Computed values

Task: estimate the GW (G₀W₀@PBE) result for MgBeO2 (space group P3m1) (+1% uniaxial strain along [1-100]).
Answer: calculated lowest direct bandgap 6.972 eV

Task: estimate the HSE06 hybrid DFT result for 1T-hafnium diselenide (space group P-3m1, #164).
Answer: calculated lowest direct bandgap 2.244 eV
Measurements on it find a smallest direct gap of 2.02 eV (1T, reflectivity).

Q: What does DFT-LDA give for ordered Ga0.4Al0.6As (space group R3m, #160)?
A: The calculated lowest direct bandgap is 0.800 eV.

Task: estimate the PBEsol0 result for β-germanium(IV) nitride (space group P6_3/m, #176).
Answer: calculated lowest direct bandgap 4.224 eV

Q: What does HSE06 hybrid DFT give for Al3B5N6P2 (space group P3m1, #156)?
A: The calculated lowest direct bandgap is 0.553 eV.

Q: What does HSE06 hybrid DFT give for Sc2GaAlO6 (space group P-6m2)?
A: The calculated lowest direct bandgap is 5.157 eV.

Task: estimate the HSE06@PBE result for ordered Ge0.25Si0.75O2 (space group P2/m, #10) (-2.4% strain along [100], no Poisson relaxation).
Answer: calculated lowest direct bandgap 6.255 eV

Q: What does PBE0@PBE give for sodium yttrium fluoride (space group R-3m, #166) (under 7.5 GPa)?
A: The calculated lowest direct bandgap is 10.46 eV.